Computed values

TiSi5N8 (space group P-6, hexagonal); DFT (r2SCAN); density: 3.34 g/cm³; energy above competing phases: 60 meV/atom; cohesive energy: 6.03 eV/atom
Al2Zn2Cu6HfSi2 (space group Immm, orthorhombic), (010) face; DFT (r2SCAN); adsorption energy of whole NH3 in r2SCAN: -1.30 eV
CrCa2N3 (space group C2/c, monoclinic), (010) face; DFT (r2SCAN) (remark: on (010), with the saddle 0.68 eV below the gas); barrier to splitting gaseous NH3 in r2SCAN: 0.00 eV
ZnCu2Ca2SrSi3 (space group Cmcm, orthorhombic), (312) face; DFT (LDA); surface energy: 1.04 J/m2
orthorhombic lutetium tungstate; DFT (r2SCAN) (remark: with most of the surface rearranged); elongation of the equilibrium shape: 1.07; flatness of the equilibrium shape: 1.29; share of the equilibrium shape on its main form of face: 40 %; mean surface energy of the equilibrium shape: 0.55 J/m²; formation energy of a 5 nm particle: -2.736 eV per atom; sphericity of the equilibrium shape: 0.87
Pd3YBa2 (space group Cmcm, orthorhombic); DFT (r2SCAN); calculated band gap: 0.00 eV
Al2GeS4 (space group P31m, trigonal); HSE06+D3; calculated least direct gap: 1.93 eV; calculated band gap with spin-orbit coupling: 1.83 eV; density: 2.90 g/cm³; energy above competing phases: 130 meV/atom
In4Zn5N6 (space group R-3m, rhombohedral); DFT (r2SCAN); net moment: 0.00 μB/atom
Hf9GeTe17 (space group P3m1); DFT (r2SCAN); energy of formation: -0.89 eV/atom
MnCrHfO7 (space group P-31c); r2SCAN+U+rVV10 (remark: the magnetic order is undecided); net moment: 0.30 μB/atom
IrGa14Bi8TlO36 (space group P2, monoclinic); r2SCANh; calculated band gap with spin-orbit coupling: 1.89 eV; density: 7.55 g/cm³; energy above competing phases: 27 meV/atom
ZnBeSi2As4 (space group Pc, monoclinic); hybrid DFT (HSE06); calculated band gap: 1.55 eV
ZnTlB5O10 (space group P21/c, monoclinic); DFT (r2SCAN); calculated band gap: 2.24 eV
Fe5Mg3Na2O10 (space group P-1, triclinic); r2SCAN+U+rVV10; volume: 10.0 Å³/atom
CsC8Te (space group P-1, triclinic); r2SCAN+rVV10; shear modulus: 43 GPa; Young's modulus: 105 GPa
Al2Ga3Zn3CdCsTe3Se9 (space group P1, triclinic), (010) face; r2SCAN+rVV10; surface energy: 0.55 J/m2
ThZn4La2O4S5 (space group P-4m2, tetragonal); DFT (r2SCAN); bulk modulus: 90 GPa
beta-ytterbium orthoborate, (10-14) face; DFT (r2SCAN); surface energy: 0.90 J/m2
α-lithium gallium oxide (space group R-3m, rhombohedral); DD-RSH-CAM with spin-orbit coupling; calculated band gap: 7.60 eV; vs experimental value: LiGaO2 (Pna21): band gap 5.6 eV (powder, optical band gap)
Cr3Gd2O12 (space group C2/c, monoclinic); DFT (r2SCAN); bulk modulus: 76 GPa
Tl2GaAlTe4 (space group I-42m); r2SCAN+rVV10; energy of formation: -0.49 eV/atom
B2AsP (space group P-4m2, tetragonal); r2SCAN+rVV10; bulk modulus: 157 GPa
Y5Ge3C (space group P63/mcm, hexagonal); DFT (PBEsol); net moment: 0.00 μB/atom
NiGa2 (space group Fm-3m), (110) surface, no spin; DFT (r2SCAN); surface energy: 1.33 J/m2